Simulation summary

rhombohedral TlBiS2 [R-3m] / HSE06@PBE / calculated lowest direct bandgap 0.874 eV; vs experimental value: band gap 0.4 eV
monoclinic Cs3AlO3 [P21/c], shear strain of +4.5% between the [100] and [010] directions / DFT (PBE) / calculated lowest direct bandgap 2.541 eV
monoclinic BaPbN2C2S2Cl2 [Pm], -0.8% uniaxial strain parallel to [010] / HSE06@PBE / calculated lowest direct bandgap 3.980 eV
cubic NaLaSn2O6 [Fm-3m], under 12 GPa pressure / HSE06@PBE / calculated lowest direct bandgap 4.015 eV
cubic Rb2SnCl6 [Fm-3m], keeping the K2SnCl6 lattice / HSE06@PBE / calculated lowest direct bandgap 3.633 eV; vs experimental value: unstrained Rb2SnCl6 (Fm-3m): optical gap 4.42 eV (powder, diffuse reflectance)
tetragonal Al3As2Sb [I-4m2], +1.5% uniaxial strain parallel to [001] / HSE06@PBE / calculated lowest direct bandgap 1.855 eV
TiBr4 [C2/c], +2.4% biaxial strain in the (001) plane / hybrid DFT (HSE06) / calculated lowest direct bandgap 2.922 eV
trigonal ordered In0.5Ga0.5Se [P3m1], -3% uniaxial strain parallel to [11-20] / DFT (LDA) / calculated lowest direct bandgap 0.347 eV